Simulation summary

HfIr5Ta4(110) [P4/mmm], film thickness 8.1 Å by r2SCAN → mean density of states in a window of roughly ±0.2 eV centred on E_F 0.793 states/eV per atom
NbNiSi [P4/nmm] by r2SCAN → mean density of states in a window of roughly ±0.2 eV centred on E_F 0.776 states/eV per atom
Cr3N [P6322] by r2SCAN+rVV10 → mean density of states in a window of roughly ±0.2 eV centred on E_F 0.881 states/eV per atom
N4Sc3Zr2(10-11) [R-3m], film thickness 11.0 Å by vdW-DF3-opt2 → mean density of states in a window of roughly ±0.2 eV centred on E_F 0.515 states/eV per atom
WMo [Amm2], (010) surface, 4.4 Å film by r2SCAN+SOC (remark: doubtful) → mean density of states in a window of roughly ±0.2 eV centred on E_F 0.877 states/eV per atom
CoNbP(100) [Pnma], film thickness 12.1 Å by HSE06 → mean density of states in a window of roughly ±0.2 eV centred on E_F 0.463 states/eV per atom
Ag2CuMg(100) [I4/mmm], film thickness 10.0 Å by LDA → mean density of states in a window of roughly ±0.2 eV centred on E_F 0.359 states/eV per atom
MgScNi, (001) film, about 8 Å thick (on the ordered crystal's own axes), with In for the outermost Mg by LDA → mean density of states in a window of roughly ±0.2 eV centred on E_F 0.656 states/eV per atom
B2CNiRhY [I-4m2] by TM → mean density of states in a window of roughly ±0.2 eV centred on E_F 0.206 states/eV per atom
LiNi2Si, (110) film, about 10 Å thick by HSE06 → mean density of states in a window of roughly ±0.2 eV centred on E_F 0.411 states/eV per atom
Pd2Ta(100) [Immm], film thickness 5.7 Å by HSE06 → mean density of states in a window of roughly ±0.2 eV centred on E_F 0.784 states/eV per atom
CGa2Ta4(100) [Pbam], film thickness 3.6 Å by HSE06 → mean density of states in a window of roughly ±0.2 eV centred on E_F 0.816 states/eV per atom
SiTi5 [Cmmm] by r2SCAN → mean density of states in a window of roughly ±0.2 eV centred on E_F 0.985 states/eV per atom
AuTi2 [I4/mmm] by PBEsol → mean density of states in a window of roughly ±0.2 eV centred on E_F 0.497 states/eV per atom, mean carrier speed at the Fermi energy 3.843 10⁵ m/s, Hill shear modulus 54.68 GPa, Hill-averaged Young's modulus 146.2 GPa, stiffness matrix element C11 225.0 GPa, stiffness matrix element C12 79.66 GPa
Au2MgY(10-10) [P63/mmc], film thickness 8.0 Å by HSE06 (remark: doubtful) → mean density of states in a window of roughly ±0.2 eV centred on E_F 0.573 states/eV per atom
Ga5RhZr3(10-10) [P-62m], film thickness 5.7 Å by PBEsol → mean density of states in a window of roughly ±0.2 eV centred on E_F 0.734 states/eV per atom
AlNbRu2(110) [P4/mmm], film thickness 4.4 Å by LDA → mean density of states in a window of roughly ±0.2 eV centred on E_F 1.027 states/eV per atom
BaIn2Ir [Cmcm] by WC → mean density of states in a window of roughly ±0.2 eV centred on E_F 0.527 states/eV per atom
Ca3Pd4Sn2 [C2/m] by HISS (remark: doubtful) → mean density of states in a window of roughly ±0.2 eV centred on E_F 0.334 states/eV per atom
L12 MnPd3 [Pm-3m] by LDA → mean density of states in a window of roughly ±0.2 eV centred on E_F 1.158 states/eV per atom, spin polarization ratio near the Fermi energy 12.98 %, largest atomic spin magnetic moment 3.712 μ_B [expt.: MnPd3 (I4/mmm): ordered moment = 4 μB (powder, for Mn, neutron diffraction)]
Ni2P2Sc [I4/mmm] by r2SCAN → mean density of states in a window of roughly ±0.2 eV centred on E_F 0.282 states/eV per atom
PtRhW(100) [Imm2], film thickness 6.8 Å by r2SCAN+SOC → mean density of states in a window of roughly ±0.2 eV centred on E_F 0.906 states/eV per atom
La3Cu [P4/mmm], (110) surface, 10.3 Å film by r2SCAN → mean density of states in a window of roughly ±0.2 eV centred on E_F 1.228 states/eV per atom
GaIr2SiY(100) [P4/nmm], film thickness 6.1 Å by PBEsol → mean density of states in a window of roughly ±0.2 eV centred on E_F 0.484 states/eV per atom
Au6La5Sr(010) [Cmmm], film thickness 7.9 Å by SG4 → mean density of states in a window of roughly ±0.2 eV centred on E_F 0.950 states/eV per atom
MoTi4(100) [I4/m], film thickness 10.7 Å by r2SCAN → mean density of states in a window of roughly ±0.2 eV centred on E_F 1.491 states/eV per atom
AgCo2NiF8, (010) film, about 10 Å thick (on the ordered crystal's own axes), with H for the outermost F by PBEsol → mean density of states in a window of roughly ±0.2 eV centred on E_F 0.580 states/eV per atom, spin polarization ratio near the Fermi energy -74.72 %, largest atomic spin magnetic moment 2.746 μ_B
ordered Zr0.5Ti0.5Pd, (110) thin film, with a thickness of about 13 Å, orientation given in the ordered crystal's own axes by HISS → mean density of states in a window of roughly ±0.2 eV centred on E_F 0.675 states/eV per atom
AgCaSr(100) [I4mm], film thickness 7.6 Å by PBEsol (remark: doubtful: the cells may differ in a second way, such as a distortion that only some of them made, so their differences needn't come from the stated change) → mean density of states in a window of roughly ±0.2 eV centred on E_F 0.795 states/eV per atom
Np2Pt2In [P4/mbm], (100) surface, 3.8 Å film by PBEsol → mean density of states in a window of roughly ±0.2 eV centred on E_F 3.300 states/eV per atom, spin polarization ratio near the Fermi energy 82.97 %, largest atomic spin magnetic moment 3.943 μ_B
Ga2Pt2ScZn2(0001) [R-3m], film thickness 13.8 Å by r2SCAN → mean density of states in a window of roughly ±0.2 eV centred on E_F 0.454 states/eV per atom
Fe4Mn3(110) [C2/m], film thickness 7.6 Å by LDA → mean density of states in a window of roughly ±0.2 eV centred on E_F 1.675 states/eV per atom, spin polarization ratio near the Fermi energy 18.71 %, largest atomic spin magnetic moment 2.241 μ_B